Calculated properties

| crystal | symmetry | method | result | measured |
|---|---|---|---|---|
| Rb₂NaMn₃F₁₂ | #2 | hybrid DFT (HSE06) | theoretical lowest direct bandgap 3.65 eV | - |
| CsPuTeO₆ | #74 | hybrid DFT (HSE06) | theoretical lowest direct bandgap 2.23 eV | - |
| BaFe₂(PO₄)₂ | #1 | GW (G0W0@HSE06) | theoretical lowest direct bandgap 4.79 eV; theoretical fundamental gap including spin–orbit effects 4.79 eV; spectral weight of the quasiparticle peak at the VBM 0.75; QP weight at the CBM 0.77 | BaFe2(PO4)2 (R-3): optical gap = 1.5 eV (optical spectroscopy) |
| Y₂Ag₅F₁₂ | #12 | DFT (r2SCAN) | theoretical lowest direct bandgap 0.72 eV | - |
| Sc₂P₃N₇ | #113 | hybrid DFT (HSE06) | theoretical lowest direct bandgap 4.66 eV; theoretical fundamental gap including spin–orbit effects 4.19 eV | - |
| Ge₂Ta₂O₇ | #36 | hybrid DFT (HSE06) | theoretical lowest direct bandgap 3.53 eV; theoretical fundamental gap including spin–orbit effects 2.95 eV; theoretical minimum vertical band gap in the presence of SOC 3.52 eV | - |
| In₂Te₅(II) | - | r2SCAN+rVV10 | theoretical lowest direct bandgap 1.25 eV; theoretical fundamental gap including spin–orbit effects 0.96 eV | - |
| TlNpH2F8 | P-1 | hybrid DFT (HSE06) | theoretical lowest direct bandgap 3.37 eV | - |
| PdClF₂ | #1 | DFT (r2SCAN) | theoretical lowest direct bandgap 0.55 eV | - |
| KSr(CO₃)F | #187 | hybrid DFT (HSE06) | theoretical lowest direct bandgap 5.91 eV; theoretical fundamental gap including spin–orbit effects 5.91 eV | optical gap = 6.36 eV (single crystal, UV transmission cut-off wavelength) |
| CaPO₃F·2H₂O | #2 | hybrid DFT (HSE06) | theoretical lowest direct bandgap 7.27 eV; theoretical fundamental gap including spin–orbit effects 7.20 eV | - |
| C₆H₉IS₃ | #2 | hybrid DFT (HSE06) | theoretical lowest direct bandgap 3.75 eV; theoretical fundamental gap including spin–orbit effects 3.47 eV; theoretical minimum vertical band gap in the presence of SOC 3.51 eV | - |